Calculated properties

Ni2Zr2Ge3 [Cmcm], (010) surface, 8.5 Å film; hybrid DFT (HSE06); theoretical band gap: 0.00 eV
Sn2Se3 [P-3m1], sheet, 2 layers; HSE12s; theoretical band gap: 0.00 eV
dichromium boride [Fddd], (010) face, 3.6 Å film; DFT-LDA; theoretical band gap: 0.00 eV; vs measured: bulk Cr2B (Fddd): band gap = 0 eV (a metal, no gap)
Pb3Se4 [C2/m]; r2SCAN+rVV10; theoretical band gap: 0.00 eV
CoPt₂Ni₂Si₄ [P3m1], (11-20) face, 3.9 Å film; r2SCAN+rVV10; theoretical band gap: 0.00 eV
MoRu₂Ni₂ [I4mm], (110) face, 5.5 Å film; HISS; theoretical band gap: 0.00 eV
CsKPdH₄ [I-4m2], (100) face, 12.1 Å film; HISS+SOC; theoretical band gap: 4.18 eV
ZrW₂MoS₈ [Pmm2]; rev-vdW-DF2; theoretical band gap: 0.00 eV
CoAl₃ [P4₂/mnm], (100) face, 6.2 Å film; hybrid DFT (HSE06); theoretical band gap: 0.00 eV
CsRhSe₂ [P-3m1]; hybrid DFT (HSE06); theoretical band gap: 1.85 eV
Y₃Cu₄Zn₂ [C2/m], (110) face, 11.6 Å film; hybrid DFT (HSE06); theoretical band gap: 0.00 eV
Ga₄BAs₃Sb₂ [R3m], (11-20) face, 8.0 Å film; hybrid DFT (HSE06); theoretical band gap: 1.11 eV
TaNbC [P3m1], (11-20) face, 4.7 Å film; hybrid DFT (HSE06); theoretical band gap: 0.00 eV
Ba₂SeH₂ [P-3m1]; hybrid DFT (HSE06); theoretical band gap: 2.90 eV
Ti₃FeRh₂ [P4/mmm]; DFT-LDA; theoretical band gap: 0.00 eV
NiAgAl₂ [P4/mmm], (110) face, 8.2 Å film; hybrid DFT (HSE06); theoretical band gap: 0.00 eV